A neutral F interstitial defect (Fᵢ) in GeO₈Si₃ (space group Cmmm, #65) (periodic cell with 24 atoms) was studied in DFT (LDA), where its computed widest DOS gap near the Fermi level EF equals 1.950 eV and its computed electronic gap between occupied and empty levels equals 0.966 eV. Within DFT-PBE, SrCaH4 (space group Pmn21) is found to have a computed widest DOS gap near the Fermi level EF of 2.977 eV and a computed electronic gap between occupied and empty levels of 2.977 eV. Cd-site Zn (Zn_Cd) in CdPbSSe (space group R3m, #160) (substituted fraction x = 1/7) was studied in DFT-PBEsol, where its computed widest DOS gap near the Fermi level EF equals 0.418 eV and its computed electronic gap between occupied and empty levels equals 0.418 eV. Within DFT (LDA), O-site P (P_O) in a sheet of stannic oxide (SnO₂) (12.5% P substitution) (remark: doubtful: the cells may be in different spin or electronic states, so their differences needn't come from the stated change) is found to have a computed widest DOS gap near the Fermi level EF of 1.424 eV and a computed electronic gap between occupied and empty levels of 0.000 eV. The neutral Si self-interstitial (Siᵢ) in GeN₂OSi (space group Cm, #8) (periodic cell with 30 atoms) was studied in DFT-PBE, where its computed widest DOS gap near the Fermi level EF equals 1.308 eV and its computed electronic gap between occupied and empty levels equals 1.308 eV. Within DFT (LDA), MgO₃Zn₂ (space group P3m1, #156) is found to have a computed widest DOS gap near the Fermi level EF of 1.248 eV and a computed electronic gap between occupied and empty levels of 1.248 eV. Experimentally, MgO3Zn2 (alloy, P63mc) has a band gap of 3.99 eV (film, optical transmission). chalcopyrite silver aluminum disulfide was studied in DFT-r2SCAN, where its computed widest DOS gap near the Fermi level EF equals 2.504 eV and its computed electronic gap between occupied and empty levels equals 2.504 eV. In experiments on AgAlS2 (I-42d), the band gap is 3.13 eV (single crystal, room-temperature gap). MoS₂Te₂W (space group Cm, #8) was studied in r2SCAN+D3(BJ), where its computed widest DOS gap near the Fermi level EF equals 0.825 eV and its computed electronic gap between occupied and empty levels equals 0.825 eV. O-site As (As_O) (next to 2 Ti) in O₈SiTi₃ (space group P-4m2, #115) (substituted fraction x = 1/16) was studied in DFT-PBEsol, where its computed widest DOS gap near the Fermi level EF equals 1.267 eV and its computed electronic gap between occupied and empty levels equals 0.321 eV. The neutral Cs self-interstitial (Csᵢ) in hexagonal cesium magnesium trichloride (space group P6₃/mmc, #194) (periodic cell with 30 atoms) was studied in DFT (LDA), where its computed widest DOS gap near the Fermi level EF equals 3.926 eV and its computed electronic gap between occupied and empty levels equals 0.017 eV. Experimentally, undoped CsMgCl3 (P63/mmc) has a band gap of 8.5 eV. Neutral In on the Al site (In_Al) (6-fold site) in AlInO₃ (space group P1, #1) (periodic cell with 30 atoms) was studied in DFT-r2SCAN, where its computed widest DOS gap near the Fermi level EF equals 2.447 eV and its computed electronic gap between occupied and empty levels equals 2.447 eV. InGa2Al2As5 (space group Imm2) was studied in PBE0, where its computed widest DOS gap near the Fermi level EF equals 1.871 eV and its computed electronic gap between occupied and empty levels equals 1.871 eV. Within PBE+D3, the neutral S self-interstitial (Sᵢ) in S₃Sn₂Te (space group Ima2, #46) (periodic cell with 24 atoms) is found to have a computed widest DOS gap near the Fermi level EF of 0.214 eV and a computed electronic gap between occupied and empty levels of 0.214 eV. Within DFT-PBEsol, CsRbSnBr6 (space group F-43m) is found to have a computed widest DOS gap near the Fermi level EF of 2.160 eV and a computed electronic gap between occupied and empty levels of 1.192 eV. Se-site Sb (Sb_Se) in SeTeW (space group P6₃mc, #186) (substituted fraction x = 1/8) was studied in DFT (LDA), where its computed widest DOS gap near the Fermi level EF equals 0.603 eV and its computed electronic gap between occupied and empty levels equals 0.000 eV. S₇SeW₄ (space group Pm, #6) was studied in GFN1-xTB (tight binding), where its computed widest DOS gap near the Fermi level EF equals 1.738 eV and its computed electronic gap between occupied and empty levels equals 1.738 eV. Within DFT-HSE06, a neutral Li interstitial defect (Liᵢ) in MoSe₂Te₂W (space group P-6m2, #187) (periodic cell with 24 atoms) (remark: doubtful: the step to a band edge, which was taken from another method's bands, may not hold here) is found to have a computed widest DOS gap near the Fermi level EF of 0.878 eV and a computed electronic gap between occupied and empty levels of 0.000 eV. Neutral Si on the Ti site (Si_Ti) in titanium orthosilicate (TiSiO₄) (space group F-43m, #216) (periodic cell with 24 atoms) was studied in DFT-r2SCAN, where its computed widest DOS gap near the Fermi level EF equals 4.162 eV and its computed electronic gap between occupied and empty levels equals 4.162 eV. A neutral Br interstitial in vacancy-ordered double perovskite Rb2SnBr6 (space group Fm-3m) (36-atom cell) was studied in DFT-r2SCAN (remark: doubtful: the cell's symmetry or starting geometry may have kept it from a lower structure), where its computed widest DOS gap near the Fermi level EF equals 1.249 eV and its computed electronic gap between occupied and empty levels equals 0.000 eV. Al-site Ga (Ga_Al) (site 2 of 4) in kyanite (Al₂O₅Si) (substituted fraction x = 1/8) was studied in PBE0@PBE, where its computed widest DOS gap near the Fermi level EF equals 8.044 eV and its computed electronic gap between occupied and empty levels equals 8.044 eV. Experimentally, undoped Al2O5Si (kyanite, P-1) has a band gap of 9.4 eV (300 K, normal-incidence specular reflectance). Within TPSS, Cd₂SeTe (space group R3m, #160) is found to have a computed widest DOS gap near the Fermi level EF of 0.403 eV and a computed electronic gap between occupied and empty levels of 0.403 eV. AsSb₃Se₃ (space group R3m, #160) was studied in DFT-r2SCAN, where its computed widest DOS gap near the Fermi level EF equals 1.123 eV and its computed electronic gap between occupied and empty levels equals 1.123 eV. Within HSE06@PBE, Hf-site Bi (Bi_Hf) in monoclinic hafnium dioxide (substituted fraction x = 1/8) is found to have a computed widest DOS gap near the Fermi level EF of 3.812 eV, a computed electronic gap between occupied and empty levels of 0.795 eV, a total spin moment ms of the cell of 0.999 μB and a max. atomic spin moment ms of 0.182 μB. When undoped HfO2 (monoclinic, P21/c) is measured, the band gap is 6.0 eV (approximate). Within HSE06+D3(BJ), BaO2 (space group Pnma) is found to have a computed widest DOS gap near the Fermi level EF of 5.148 eV and a computed electronic gap between occupied and empty levels of 5.148 eV.